First-principles data

Task: estimate the HSE06 result for ScAlN$_2$ [No. 12] (+3% biaxial strain in the (100) plane, other dimensions held).
Answer: calculated VBM–CBM gap 1.99 eV

Q: What does r²SCAN give for Y$_3$MgC [No. 221]?
A: The electronic density of states near the Fermi level (within about 0.2 eV) is 1.235 states/eV per atom.

Q: What does r²SCAN+D3(BJ)-ATM give for Sr$_2$O$_5$I [No. 5]?
A: The mean atomic volume is 18.2 Å³ per atom.

Task: estimate the r²SCAN result for CuAgRb$_2$Te$_2$ [No. 187].
Answer: mean atomic volume 33.0 Å³ per atom

Q: What does r²SCAN give for TiMg$_6$O$_8$ [No. 225] (remark: without LO-TO splitting)?
A: The highest optical phonon frequency at Γ is 671 cm⁻¹.

Q: What does PBEsol give for Ir$_2$Fe$_5$CrN$_2$ [No. 139] (remark: doubtful)?
A: The mean atomic volume is 10.6 Å³ per atom.

Task: estimate the PET-MAD-S 1.6 (machine-learned potential) result for In$_5$P$_2$As$_3$ [No. 160] (remark: without LO-TO splitting).
Answer: highest optical phonon frequency at Γ 323 cm⁻¹

Q: What does PBEsol give for PbHgCu$_2$Te$_4$ [No. 121]?
A: The mean atomic volume is 30.3 Å³ per atom.

Q: What does PBEsol give for WK$_3$O$_3$F$_3$ [No. 146]?
A: The mean atomic volume is 17.1 Å³ per atom.

Task: estimate the PET-OMat-S (machine-learned potential) result for LiInS$_2$ (lithium thioindate) [No. 160].
Answer: bulk modulus 32 GPa

Task: estimate the PBEsol+SOC result for Co$_5$Si [No. 65].
Answer: electronic density of states near the Fermi level (within about 0.2 eV) 1.210 states/eV per atom, largest local magnetic moment (spin contribution) 1.266 Bohr magnetons and maximum on-site orbital magnetic moment (absolute value) 0.048 Bohr magnetons

Q: What does LDA give for HfMgSe$_3$ [No. 148]?
A: The mean atomic volume is 23.0 Å³ per atom.

Task: estimate the MS1 result for OsNO$_2$F$_6$ [No. 65] (at 6 GPa) (remark: doubtful: differences from other cells or methods may come from unequal k-meshes, smearings or other settings).
Answer: largest local magnetic moment (spin contribution) 2.228 Bohr magnetons

Task: estimate the PET-OMat-S (machine-learned potential) result for rhombohedral aluminum carbide (-0.5% uniaxial strain along [1-100]).
Answer: E$_{strain}$ 0.256 meV per atom and σ$_{uniaxial}$ (tensile > 0) -1.381 GPa

Q: What does HSE06 give for Al$_5$P$_3$AsSb [No. 160]?
A: The formation energy per atom is -0.57 eV/atom.

Task: estimate the r²SCAN+D4 result for CsGaH4 [F-43m].
Answer: ε(0) 5.0

Q: What does rVV10 give for Ga$_4$TeSe$_2$S [No. 6]?
A: The formation energy per atom is -0.53 eV/atom.

Task: estimate the HSE03 result for SnHgYb [No. 186] (+2% biaxial strain in the (0001) plane) (remark: doubtful).
Answer: electronic density of states near the Fermi level (within about 0.2 eV) 0.148 states/eV per atom

Task: estimate the PBEsol+DMFT result for LaPdMnGe2 [I-4m2] (+2% biaxial strain in the (110) plane, other dimensions held).
Answer: maximum PM-phase persistent d-shell moment 3.600 Bohr magnetons and largest instantaneous d-shell moment m$_{inst}$ 3.738 Bohr magnetons

Task: estimate the HSE06+D3(BJ) result for Fe2Ta2TeSe5 [Pm] (remark: not the ground state).
Answer: formation energy per atom -0.65 eV/atom

Task: estimate the r²SCAN result for Sc2Ti2O7 [C2/m].
Answer: average nearest-neighbor distance at the 4-coordinate Ti site 1.837 Å

Q: What does GW (G0W0@r²SCAN) give for ScBaSiF [No. 129] (-1.5% biaxial strain in the (100) plane)?
A: The calculated E$_g$ (direct) is 1.732 eV.

Task: estimate the HSE06 result for AlGaCuRu [No. 216] (on the lattice of RuPdGaAl).
Answer: calculated VBM–CBM gap 0.00 eV

Q: What does r²SCAN give for ScBiO4 [P2/c]?
A: The lowest ω$_{opt}$(Γ) (< 0 if imaginary) is 116.7 cm⁻¹, the mean clamped-ion dielectric constant is 5.420 and the orientationally averaged refractive index in the long-wavelength limit is 2.328.

Task: estimate the HSE06 result for HgCd3Se4 [P-43m].
Answer: calculated VBM–CBM gap 1.02 eV

Task: estimate the r²SCAN result for Pd$_4$S (tetrapalladium sulfide) [No. 114] (+2% uniaxial strain along [110]).
Answer: mean atomic volume 15.0 Å³ per atom

Task: estimate the r²SCAN result for Ni$_3$Ta [No. 194].
Answer: mean atomic volume 12.0 Å³ per atom
When Ni3Ta (Pmmn) is measured, the volume is 12.22 Å³/atom (diffraction).

Q: What does PET-OMAD-S (machine-learned potential) give for Al$_5$AsSb$_4$ [No. 119]?
A: The mean atomic volume is 27.8 Å³ per atom.

Task: estimate the MS-B86bl result for ZnRuPtZr [No. 216].
Answer: electronic density of states near the Fermi level (within about 0.2 eV) 0.115 states/eV per atom

Task: estimate the optB88-vdW result for InSrCsBr$_6$ [No. 149] (remark: doubtful: it relaxed to a cell whose proportions differ from the given one's by over 8%).
Answer: c$_{13}$ 9.21 GPa, c$_{33}$ 7.94 GPa, c$_{44}$ 6.35 GPa, Poisson's ratio (Voigt–Reuss–Hill average) 0.356, polycrystalline P-wave velocity 2.082 km s⁻¹ and transverse wave speed c$_T$ in a polycrystalline solid 0.984 km s⁻¹

Task: estimate the MACE-MPA-0+D3(BJ) (machine-learned potential) result for Ga$_4$Te$_3$Se [No. 156].
Answer: mean atomic volume 28.2 Å³ per atom

Task: estimate the MACE-MPA-0 (machine-learned potential) result for Ti$_2$YN$_3$ [No. 164].
Answer: bulk modulus 236 GPa